DFT results

According to DFT (r2SCAN), brannerite-type zinc metavanadate (#12) (under 4 GPa pressure) has a volume of 10.5 Å³ per atom. Experimentally, ZnV2O6 (C2) at ambient pressure has a volume of 11.07 Å³/atom (diffraction).

At the DFT (r2SCAN) level, NaCu2 (#227) (lattice parameters set to NaPt2 values) shows a bulk modulus of 31 GPa.